At the DFT-PBEsol level, AuScF$_{6}$ (R$\bar{3}$, no. 148) (remark: without LO-TO splitting) shows a maximum zone-center phonon frequency (no LO-TO splitting) of 572 cm⁻¹.
At the DFT-r2SCAN level, LaK$_{2}$RbCl$_{6}$ (R3, no. 146) (uniaxial [0001] strain of +3%) (remark: without LO-TO splitting) shows a maximum zone-center phonon frequency (no LO-TO splitting) of 241 cm⁻¹.
At the PET-OMat-S (machine-learned potential) level, AlNi$_{4}$Rh$_{2}$Ge$_{5}$ (I4/mmm, no. 139) (remark: without LO-TO splitting) shows a maximum zone-center phonon frequency (no LO-TO splitting) of 287 cm⁻¹.
At the DFT-PBEsol level, GaAl$_{3}$In$_{2}$Zn$_{2}$Sr$_{2}$ (C2, no. 5) (remark: without LO-TO splitting) shows a maximum zone-center phonon frequency (no LO-TO splitting) of 324 cm⁻¹.
At the DFT-HSE06 level, AlIn3P2AsSb (P1) (-1% uniaxial strain along [010]) (remark: without LO-TO splitting) shows a maximum zone-center phonon frequency (no LO-TO splitting) of 409 cm⁻¹.
At the GFN1-xTB (tight binding) level, white tin (Sn) (+1% [001] uniaxial strain, lateral dimensions fixed) (remark: without LO-TO splitting) shows a maximum zone-center phonon frequency (no LO-TO splitting) of 206 cm⁻¹. Measurements on unstrained Sn (beta-Sn, body-centred tetragonal, I41/amd) find a highest zone-centre phonon of 125.1 cm⁻¹ (300 K, Raman scattering).
According to DFT-PBEsol, Al3PAsSb (P3m1) (remark: without LO-TO splitting) has a maximum zone-center phonon frequency (no LO-TO splitting) of 435 cm⁻¹.
According to DFT-PBEsol, Pd$_{2}$Pt (Cmcm, no. 63) (uniaxial [001] strain of -4.5%) (remark: without LO-TO splitting) has a maximum zone-center phonon frequency (no LO-TO splitting) of 228 cm⁻¹.
At the DFT-HSE06 level, BaMgAg2Al (I-4m2) (remark: without LO-TO splitting) shows a maximum zone-center phonon frequency (no LO-TO splitting) of 213 cm⁻¹.
According to DFT-PBEsol, Ba2Lu2O5 (P4/mmm) (remark: without LO-TO splitting) has a maximum zone-center phonon frequency (no LO-TO splitting) of 723 cm⁻¹.
At the HISS level, Ga$_{2}$AgLiS$_{4}$ (I$\bar{4}$2m, no. 121) (remark: without LO-TO splitting) shows a maximum zone-center phonon frequency (no LO-TO splitting) of 393 cm⁻¹.
According to DFT-PBEsol, SnGe$_{2}$O$_{6}$ (Ima2, no. 46) (remark: without LO-TO splitting) has a maximum zone-center phonon frequency (no LO-TO splitting) of 918 cm⁻¹.